Within DFT (r2SCAN), TaNb2Mo3 (Amm2, orthorhombic) is found to have a DOS within ~0.2 eV of E_F of 0.631 states/eV per atom, an orientationally averaged unscreened plasma frequency of 7.377 eV and a directionally averaged resistivity–mean free path product of 7.201 10⁻¹⁶ Ω m². Within DFT (PBEsol), Mg3TaPd4 (P4/mmm, tetragonal) (remark: without LO-TO splitting) is found to have an ω_max(Γ) of 298 1/cm. MgYAu2Cd2 (P-3m1, trigonal) (+1.5% equibiaxial strain in (0001)) was studied in PET-MAD-S 1.6 (machine-learned potential), where its strain-induced change in total energy equals 5.262 meV/atom and its average in-plane stress (tensile positive) equals 2.585 GPa. SnZnSe2 (P63mc, hexagonal) was studied in hybrid DFT (HSE06) (remark: doubtful: it includes the strain energy of another functional's geometry), where its formation energy equals -0.50 eV/atom. Within DFT (PBEsol), CaMg5As4 (P-3m1, trigonal) is found to have a θ_D from elastic constants of 351.8 K. Within DFT (r2SCAN), Y2PtPd (Fm-3m, cubic) is found to have a λ of 0.348 and an electron MFP at room temperature of 8.804 nm. Within hybrid DFT (HSE06), BaAl2Te4 (P4/nbm) is found to have a volume of 35.7 A^3/atom. Experimentally, it has a volume of 34.77 Å³/atom (diffraction). MgPd2In (Fm-3m, cubic) (at the lattice parameters of TiPd2In) was studied in hybrid DFT (HSE06), where its lowest optical phonon frequency at Γ (imaginary shown as negative) equals 111.2 1/cm.